DFT results

## orthorhombic perovskite yttrium scandate, [001] axis strained uniaxially by -1%
r2SCAN results
lattice constant a: 5.737 Å
lattice constant b: 7.956 Å
lattice constant c: 5.375 Å
density: 4.924 g/cm³
mean distance to the nearest neighbour: 2.117 Å
shortest distance from Sc to its first shell of neighbours: 2.078 Å
measured: unstrained YScO3 (perovskite, Pnma): density 4.931 g/cm³ (from unit-cell volume)

## rhombohedral PdPt3Se8 (No. 148), +2.4% equibiaxial strain in (0001)
v2-sregTM results
density of states within about 0.4 eV of the Fermi level: 0.656 states/eV per atom

## orthorhombic ordered Mg0.5Zn0.5CaO2 (No. 25)
rev-vdW-DF2 results
electron effective mass: 0.30 electron masses

## cubic NbRh7 (No. 225)
PBEsol results
volume: 13.9 Å³ per atom

## B2 VRu (No. 221), [111] axis strained uniaxially by +2.4%
mBEEF results
computed band gap: 0.00 eV
measured: unstrained VRu (CsCl type, Pm-3m): band gap 0 eV (a metal, no gap)

## orthorhombic ZnInGaSnN4 (No. 38), ordered Cm structure with 50% unlike-atom pairs
r2SCAN results
density: 6.515 g/cm³
mean distance to the nearest neighbour: 2.012 Å
lattice constant a: 6.773 Å
lattice constant b: 6.714 Å
lattice constant c: 9.521 Å

## Ag2Se (Pn-3m)
WC results
volume: 29.2 Å³ per atom
measured: Ag2Se (P212121): volume 19.86 Å³/atom (290 K, diffraction)

## monoclinic Ge5Si4C3 (No. 6)
PBEsol results
formation energy: 0.40 eV per atom